DFT results

[DFT-HSE06] hexagonal strontium platinum oxide SrPtO3 in P6322 (remark: doubtful): electron band mass = 1.71 m0
[DFT-PBEsol] RuTiTaO6 in P42nm, -0.5% biaxial strain in the (001) plane: average volume per atom = 10.8 Å³ per atom
[rVV10] C4H3RuO4P in Cc (remark: doubtful): hole effective mass (harmonic mean over directions) = 5.746 m0
[DFT-PBEsol] tetragonal Co-Ni-Al compound CoNi5Al in I4mm: net magnetization = 0.53 Bohr magnetons per atom
[HSEsol] trigonal InBN2 in P3m1: theoretical direct band gap = 1.860 eV, hole effective mass (harmonic mean over directions) = 0.512 m0
[DFT-r2SCAN] 2H delafossite AlAgO2, +3.6% [11-20]/[1-100] shear strain: total energy per atom referenced to zero strain = 5.121 meV/atom, shear stress component = 4.134 GPa
[MACE-MPA-0 (machine-learned potential)] orthorhombic Mn-Fe-Pd-Pt compound MnFe3PdPt5 in Pmm2 (remark: not the ground state): G_VRH = 75.71 GPa, E_VRH = 201.3 GPa, Hill-averaged Poisson ratio = 0.330, speed of sound (longitudinal, polycrystalline) = 4.474 km/s, vt (polycrystal) = 2.256 km/s, Debye temperature (elastic) = 308.4 K
[LMBJ] monoclinic hafnium tin sulfide HfSn2S6 in C2/m: electron band mass = 0.88 m0
[DFT-HSE06] tetragonal Ta-Co-Al-Bi compound Ta2Co2AlBi in I-42d: mass density = 11.87 g cm⁻³, ⟨dNN⟩ = 2.465 Å, a-axis length = 5.853 Å, unit-cell edge length c = 11.69 Å, mean distance d_avg of the 4 nearest atoms from the Bi site = 2.577 Å
[TASK] triclinic AlAgGeS4 in P1: electron band mass = 1.55 m0
[DFT-r2SCAN] orthorhombic Fe-Co-Pd compound FeCo3Pd in Imm2: density of states within about 0.2 eV of the Fermi energy = 0.740 states/eV per atom, near-EF spin polarization = -64.15 %, highest spin moment of any atom = 2.872 μB
[DFT-PBEsol] Ba2Si3O8 in P21, -0.75% biaxial strain in the (001) plane: average volume per atom = 15.3 Å³ per atom [expt.: unstrained Ba2Si3O8 (P21): volume 15.67 Å³/atom (diffraction)]